{"formula": "monoclinic Cu2Ga2SSe3", "sg": "C2", "xc": "LDA", "theoretical Eg^dir [eV]": 0.269, "expt.": "CuGaS0.5Se1.5 (alloy, I-42d): band gap = 1.87 eV (experimental value quoted from Samanta)"}